Simulation summary

| compound | symmetry | theory | remark | highest phonon wavenumber at q = 0 (without LO–TO splitting) [cm⁻¹] | measured |
|---|---|---|---|---|---|
| Li2C2 | Immm | DFT-r2SCAN | without LO-TO splitting | 1930 | highest zone-centre phonon 1872 cm⁻¹ (powder, Raman at room temperature) |
| CNb2P MAX phase | - | DFT-r2SCAN | without LO-TO splitting | 600 | - |
| LiPdIn2 | Fm-3m | DFT-r2SCAN | without LO-TO splitting | 309 | - |
| Pr2Fe2O3S2 | I4/mmm | DFT-r2SCAN | without LO-TO splitting | 492 | - |
| O8Pd3Sr2 | C2/m, monoclinic | DFT-r2SCAN | without LO-TO splitting | 631 | - |
| S6Si2Sn | C2/c, monoclinic | DFT-r2SCAN | without LO-TO splitting | 572 | - |
| Ag2CoAlF7 | P-1 | r2SCAN+U | without LO-TO splitting | 617 | - |
| NbO6TaV2 | R3, rhombohedral | r2SCAN+U | without LO-TO splitting | 659 | - |
| Cr3GaSe8Zn2 | R-3m, rhombohedral | DFT-r2SCAN | without LO-TO splitting | 293 | - |
| CsI8K3Rb4 | R-3m, rhombohedral | r2SCAN+rVV10 | without LO-TO splitting | 114 | - |
| UH8C14O6 | C2/m, monoclinic | r2SCAN+rVV10 | has imaginary modes; without LO-TO splitting | 3216 | - |
| O4PRbSr | Pnma, orthorhombic | DFT-r2SCAN | has imaginary modes; without LO-TO splitting | 1066 | - |